Simulation summary

ordered Mg0.5Cd0.5Se [Pmn2_1] / HSE06 hybrid DFT / computed band gap: 2.38 eV
Ag2GaBS4 [I-4], neutral Ag vacancy defect (Vac_Ag), Ag-rich conditions / r2SCAN+rVV10 / formation energy E_f: 0.75 eV
CrSi2-type niobium digermanide / r2SCAN meta-GGA / formation energy from the elements: -0.33 eV/atom [expt.: formation enthalpy = -87.1 kJ/mol (hexagonal, 298 K, derived from disproportionation temperature and thermodynamic data)]
galaxite (manganese aluminate) / r2SCAN+U / shear elastic modulus: 84 GPa / Young's modulus E: 222 GPa [expt.: shear modulus = 88.7 GPa (single crystal, Brillouin scattering)]
Ca7Sn16TcO32 [Cm] / r2SCAN meta-GGA / formation energy from the elements: -1.97 eV/atom
Nb6IrAu [Pm-3] / r2SCAN meta-GGA / r²SCAN adsorption energy of H: -0.901 eV
Lu2Cu2Sn [P4/mbm], (301) surface / r2SCAN meta-GGA / surface energy per unit area: 1.33 J m-2
Sr2IrAl [R3m] / r2SCAN meta-GGA / atomic volume: 33.2 A^3/atom
Ruddlesden-Popper K3Zn2F7 / r2SCAN meta-GGA / atomic volume: 14.4 A^3/atom [expt.: volume = 14.54 Å³/atom (diffraction)]
Bi3SbTe6 [R-3m] / r2SCAN+rVV10 / exfoliation energy per unit area: 19.3 meV Å⁻²
Ba3Ru2O7 [I4/mmm] / r2SCAN meta-GGA (remark: the magnetic order is undecided) / magnetic moment: 0.34 Bohr magnetons per atom
ZrGe8Si15S48 [P1] / r2SCANh / formation energy from the elements: -0.62 eV/atom
LiYbSb [Pnma], (210) surface / RPBE (remark: relaxed again to a volume 8% larger than its try's) / RPBE ΔE_ads(*C): 3.40 eV
Rb4CdP2 [R-3m] / QSGW with the vertex / QP energy gap at the vertex-corrected QSGW level: 2.01 eV / smallest direct gap in vertex-corrected quasiparticle self-consistent GW: 2.17 eV
Zr8C4O [P-4m2], He interstitial defect (He_i) / r2SCAN meta-GGA / ΔM_tot of the cell on adding one He atom: 0.00 μB
K2CuP4O12 [P2_1/c] / r2SCAN meta-GGA / formation energy from the elements: -2.20 eV/atom